| crystal | space group | system | experiment | method | remark | top optical phonon [cm-1] |
|---|---|---|---|---|---|---|
| wurtzite ZnO | - | [1-100]–[11-20] shear strain: +1.5% | ZnO (P63mc): highest zone-centre phonon = 552 cm⁻¹ (the silent B1 mode, at 10 K, by inelastic neutron scattering, on a single crystal) | Tersoff (force field) | without LO-TO splitting | 678 |
| Ag3BiSe4 | C2/m | - | - | DFT-PBEsol | without LO-TO splitting | 195 |
| CaTe | P6_3/mmc | uniaxial strain ∥ [1-100]: +1% | - | DFT (r2SCAN) | without LO-TO splitting | 251 |
| Rh2IrSb | I4/mmm | cell parameters taken from Rh2CoSb | - | SevenNet-l3i5 (machine-learned potential) | without LO-TO splitting | 174 |